Relaxed structures from a DFT study of interstitial Zn in Si2ON2 (Cmc21)

They can include metastable forms and reference structures, such as a clean host or a free molecule. Learned potentials proposed many of the starting structures, and made any amorphous part.

A periodic cell (N32O16Si32Zn, charge -1, atomic moments summing to 0.4 μB), relaxed in r2SCAN with forces of up to 0.19 eV/Å left:
81
Lattice="8.8846 -5.5009 0 -8.8846 -5.5009 0 0 -5.5009 -9.712" pbc="T T T"
Si 2.88 -12.942 -9.679
Si -1.546 -10.165 -9.708
Si 1.564 -10.224 -9.678
Si 2.891 -7.472 -9.672
Si -7.266 -10.238 -9.635
O 4.452 -12.656 -9.456
O -4.431 -12.639 -9.461
O 0.01 -9.842 -9.354
O 0.059 -15.737 -9.192
N 6.884 -11.626 -8.974
N -2.474 -8.912 -8.967
N -2.54 -14.43 -8.94
N 2.487 -14.446 -8.909
N -6.821 -11.719 -8.879
N 2.069 -11.662 -8.86
N -2.012 -11.64 -8.936
N 2.495 -8.965 -8.913
Si -1.594 -11.797 -7.277
Si -2.872 -9.052 -7.299
Si 5.996 -9.062 -7.275
Si -1.577 -6.297 -7.324
Si 1.582 -11.828 -7.239
Si -6.034 -9.099 -7.235
Si 2.857 -9.093 -7.235
Si 1.574 -6.357 -7.242
O -0.013 -12.118 -7.074
O -4.444 -9.381 -7.031
O 4.434 -9.39 -6.971
O -0.012 -6.676 -7.05
N 6.952 -10.288 -6.551
N -2.522 -7.534 -6.553
N 2.426 -13.108 -6.477
N -2.496 -13.048 -6.521
N -6.928 -10.354 -6.475
N -1.948 -10.287 -6.52
N 1.948 -10.335 -6.464
N 2.468 -7.6 -6.457
Si -2.94 -7.399 -4.892
Si -1.599 -4.662 -4.878
Si 1.569 -10.166 -4.801
Si -1.576 -10.132 -4.848
Si -6.09 -7.447 -4.816
Si 2.875 -7.423 -4.788
Si 6.033 -7.398 -4.847
Si 1.574 -4.73 -4.798
O -0.003 -9.819 -4.589
O -4.516 -7.148 -4.632
O 4.462 -7.121 -4.602
O -0.015 -4.442 -4.607
N -1.94 -11.646 -4.095
N -6.455 -8.936 -4.054
N -2.513 -8.892 -4.113
N 6.435 -8.889 -4.094
N -2.164 -6.092 -4.133
N 1.916 -11.684 -4.049
N 2.515 -8.951 -4.046
N 2.039 -6.169 -4.004
O -0.088 -6.768 -2.798
Si -1.63 -6.317 -2.522
Si -2.884 -9.057 -2.437
Si 2.907 -9.1 -2.381
Si -7.313 -6.339 -2.373
Si 7.312 -6.295 -2.415
Si -2.831 -3.567 -2.427
Si 2.847 -3.601 -2.4
Si 1.463 -6.375 -2.328
O -4.452 -9.423 -2.194
O -4.396 -3.95 -2.17
O -0.007 -12.149 -2.147
N -1.92 -10.275 -1.682
N 2.551 -7.587 -1.652
N -2.571 -7.517 -1.705
N 6.386 -7.548 -1.679
N -1.862 -4.807 -1.686
N 1.961 -10.335 -1.609
N -6.39 -7.587 -1.633
N 1.904 -4.819 -1.641
Zn -0.029 -7.643 -0.447
Si -1.488 -10.073 -0.001
Si -2.862 -7.423 -0.004
Si -2.857 -1.893 -0.001

A periodic cell (N32O16Si32Zn, charge -1, atomic moments summing to 0.5 μB), relaxed in r2SCAN with forces of up to 0.15 eV/Å left:
81
Lattice="8.8846 -5.5009 0 -8.8846 -5.5009 0 0 -5.5009 -9.712" pbc="T T T"
Si 2.8 -12.943 -9.694
Si -1.563 -10.157 -9.709
Si 1.604 -10.176 -9.661
Si 2.914 -7.436 -9.681
Si -7.281 -10.223 -9.623
O 4.4 -12.67 -9.48
O -4.412 -12.576 -9.516
O 0.02 -9.869 -9.437
O 0.059 -15.806 -9.114
N -1.959 -11.67 -8.958
N 6.863 -11.616 -8.99
N -2.479 -8.908 -8.964
N 2.534 -14.466 -8.909
N -6.804 -11.707 -8.883
N 2.078 -11.615 -8.854
N 6.244 -8.959 -8.929
N 2.527 -8.932 -8.911
Si -1.577 -6.292 -7.351
Si -1.578 -11.821 -7.284
Si -2.854 -9.053 -7.293
Si 5.963 -9.079 -7.266
Si 1.567 -6.339 -7.261
Si 1.585 -11.823 -7.24
Si -5.997 -9.087 -7.241
Si 2.852 -9.086 -7.227
O -0.001 -12.154 -7.052
O -4.419 -9.388 -6.99
O -0.013 -6.671 -7.044
O 4.41 -9.401 -6.894
N -2.505 -7.537 -6.553
N -2.509 -13.057 -6.529
N 2.469 -13.086 -6.481
N -6.924 -10.332 -6.497
N -1.926 -10.302 -6.536
N 1.913 -10.319 -6.472
N 6.94 -10.297 -6.546
N 2.463 -7.585 -6.477
Si -1.585 -10.161 -4.855
Si -2.901 -7.407 -4.89
Si 6.02 -7.419 -4.856
Si -1.586 -4.666 -4.881
Si 1.551 -10.167 -4.806
Si -6.048 -7.423 -4.816
Si 2.872 -7.43 -4.823
Si 1.572 -4.681 -4.838
O -0.019 -9.833 -4.565
O -4.473 -7.103 -4.611
O 4.448 -7.116 -4.601
O -0.008 -4.382 -4.613
N -1.947 -11.676 -4.11
N -6.428 -8.926 -4.062
N -2.526 -8.918 -4.13
N 2.485 -8.937 -4.062
N 6.4 -8.923 -4.101
N -2.019 -6.15 -4.129
N 1.994 -6.163 -4.078
N 1.928 -11.677 -4.05
Si -1.617 -6.303 -2.478
Si -2.885 -9.071 -2.45
Si 2.879 -9.095 -2.397
O -0.02 -6.628 -2.397
Si -7.339 -6.332 -2.375
Si 1.589 -6.33 -2.421
Si 7.281 -6.315 -2.421
Si -2.872 -3.572 -2.428
Si 2.846 -3.581 -2.398
O -0.028 -12.164 -2.169
O 4.449 -9.468 -2.189
O -4.461 -9.394 -2.193
N -1.969 -10.312 -1.707
N 2.567 -7.553 -1.703
N 6.352 -7.563 -1.683
N -2.551 -7.532 -1.722
N -1.919 -4.803 -1.677
N 1.921 -10.317 -1.615
N -6.414 -7.581 -1.632
N 1.938 -4.833 -1.631
Zn -0.033 -7.934 -0.353
Si -1.474 -10.008 -0.028
Si -2.847 -7.447 -0.013
Si -2.9 -1.877 -0.001
